Computed values

With rVV10, we obtain for Ru₂Si₂U in No. 139 a heat of formation of -0.66 eV/atom.

With PBE0, we obtain for Co₂GaTi in No. 225 a heat of formation of -0.57 eV/atom. Experiment gives Co2GaTi (Fm-3m) a formation enthalpy of -216.8 kJ/mol (powder, 298 K, high-temperature direct synthesis calorimetry).

Calculations on ThOS (thorium oxysulfide) in No. 129 with vdW-DF3-opt2 yield a heat of formation of -3.24 eV/atom.

Calculations on tetragonal AuBr₃Cs perovskite with LAK yield a heat of formation of -1.07 eV/atom.

With RPBE, we obtain for δ-AuSn in P63/mmc a heat of formation of -0.17 eV/atom. As measured, it has a formation enthalpy of -0.1596 eV/atom (solution calorimetry).

With PBEsol, we obtain for rock-salt LaTe in Fm-3m a heat of formation of -1.60 eV/atom. In experiments on it, the formation enthalpy is -279.2 kJ/mol, or -1.447 eV/atom (298 K, Knudsen effusion mass spectrometry).

Calculations on InBr₃ (indium(III) bromide) in No. 12 with PET-OMat (a learned potential that was trained on PBE), at its own relaxed structure and not DFT's yield a heat of formation of -0.85 eV/atom. Experimentally, it has a formation enthalpy of -428.8 kJ/mol (at 298 K).

With B3LYP, we obtain for B₃Ca₅FO₉ in No. 8 a heat of formation of -3.29 eV/atom.